Simulation summary

DFT-r2SCAN run on Tb3Pt2Ga9 in Immm (remark: metallic, and in good metals electrons carry most of the heat) finished: bulk over shear modulus = 1.65, longitudinal sound speed = 4.32 km/s, transverse sound speed = 2.50 km/s, mean sound speed = 2.78 km/s, Debye temperature = 314 K, minimum lattice thermal conductivity = 0.75 W/(m K)
DFT-r2SCAN run on T2-MgAl2C2 finished: bulk over shear modulus = 1.43, longitudinal sound speed = 9.66 km/s, transverse sound speed = 5.81 km/s, mean sound speed = 6.43 km/s, Debye temperature = 851 K, minimum lattice thermal conductivity = 2.3 W/(m K)
DFT-r2SCAN run on BaCuZn2F8 in P-1 finished: bulk over shear modulus = 2.20, longitudinal sound speed = 3.87 km/s, transverse sound speed = 2.06 km/s, mean sound speed = 2.30 km/s, Debye temperature = 280 K, minimum lattice thermal conductivity = 0.75 W/(m K)
DFT-r2SCAN run on BaLaNi4Si2 in P-6m2 (remark: metallic, and in good metals electrons carry most of the heat) finished: bulk over shear modulus = 2.71, longitudinal sound speed = 4.67 km/s, transverse sound speed = 2.32 km/s, mean sound speed = 2.61 km/s, Debye temperature = 293 K, minimum lattice thermal conductivity = 0.74 W/(m K)
DFT-r2SCAN run on BaRh4Sn6 in I-42m (remark: metallic, and in good metals electrons carry most of the heat) finished: bulk over shear modulus = 1.97, longitudinal sound speed = 4.55 km/s, transverse sound speed = 2.50 km/s, mean sound speed = 2.79 km/s, Debye temperature = 296 K, minimum lattice thermal conductivity = 0.68 W/(m K)
DFT-r2SCAN run on Ti3Sb in Cmcm (remark: metallic, and in good metals electrons carry most of the heat) finished: bulk over shear modulus = 2.18, longitudinal sound speed = 5.54 km/s, transverse sound speed = 2.95 km/s, mean sound speed = 3.30 km/s, Debye temperature = 377 K, minimum lattice thermal conductivity = 0.94 W/(m K) [lab value: Ti3Sb (Pm-3n): Debye temperature 251 K (polycrystal, calorimetric, T³ term of the low-temperature heat capacity)]
DFT-r2SCAN run on Rh4Ge3Sb in Pm (remark: metallic, and in good metals electrons carry most of the heat) finished: bulk over shear modulus = 2.33, longitudinal sound speed = 5.18 km/s, transverse sound speed = 2.71 km/s, mean sound speed = 3.03 km/s, Debye temperature = 358 K, minimum lattice thermal conductivity = 0.93 W/(m K)
DFT-r2SCAN run on Ba2LaAg5S6 in C2/m finished: bulk over shear modulus = 2.40, longitudinal sound speed = 3.88 km/s, transverse sound speed = 2.01 km/s, mean sound speed = 2.25 km/s, Debye temperature = 232 K, minimum lattice thermal conductivity = 0.53 W/(m K)
DFT-r2SCAN run on ScPd6In in P4/mmm (remark: metallic, and in good metals electrons carry most of the heat) finished: bulk over shear modulus = 3.13, longitudinal sound speed = 4.66 km/s, transverse sound speed = 2.21 km/s, mean sound speed = 2.49 km/s, Debye temperature = 295 K, minimum lattice thermal conductivity = 0.80 W/(m K)
r2SCAN+rVV10 run on ScGeTe4 in Cmc2_1 (remark: metallic, and in good metals electrons carry most of the heat) finished: bulk over shear modulus = 1.72, longitudinal sound speed = 2.83 km/s, transverse sound speed = 1.62 km/s, mean sound speed = 1.80 km/s, Debye temperature = 173 K, minimum lattice thermal conductivity = 0.35 W/(m K)
DFT-r2SCAN run on ScRhIr2B in P4/mmm (remark: metallic, and in good metals electrons carry most of the heat) finished: bulk over shear modulus = 1.98, longitudinal sound speed = 5.58 km/s, transverse sound speed = 3.07 km/s, mean sound speed = 3.42 km/s, Debye temperature = 423 K, minimum lattice thermal conductivity = 1.1 W/(m K)
DFT-r2SCAN run on Zr4BS3 in Cmmm (remark: metallic, and in good metals electrons carry most of the heat) finished: bulk over shear modulus = 1.85, longitudinal sound speed = 6.33 km/s, transverse sound speed = 3.55 km/s, mean sound speed = 3.95 km/s, Debye temperature = 453 K, minimum lattice thermal conductivity = 1.1 W/(m K)
DFT-r2SCAN run on HfFeRuSi in F-43m finished: bulk over shear modulus = 1.94, longitudinal sound speed = 5.98 km/s, transverse sound speed = 3.30 km/s, mean sound speed = 3.68 km/s, Debye temperature = 459 K, minimum lattice thermal conductivity = 1.2 W/(m K)
DFT-r2SCAN run on NiCu5Au6 in Immm (remark: metallic, and in good metals electrons carry most of the heat) finished: bulk over shear modulus = 4.96, longitudinal sound speed = 3.70 km/s, transverse sound speed = 1.48 km/s, mean sound speed = 1.67 km/s, Debye temperature = 205 K, minimum lattice thermal conductivity = 0.63 W/(m K)
r2SCAN+U run on Bi2FeIrO8 in Cmmm (remark: metallic, and in good metals electrons carry most of the heat) finished: bulk over shear modulus = 2.14, longitudinal sound speed = 5.25 km/s, transverse sound speed = 2.81 km/s, mean sound speed = 3.14 km/s, Debye temperature = 401 K, minimum lattice thermal conductivity = 1.1 W/(m K)
DFT-r2SCAN run on Ca3ZnN in Pm-3m finished: bulk over shear modulus = 1.20, longitudinal sound speed = 6.14 km/s, transverse sound speed = 3.85 km/s, mean sound speed = 4.24 km/s, Debye temperature = 444 K, minimum lattice thermal conductivity = 0.95 W/(m K)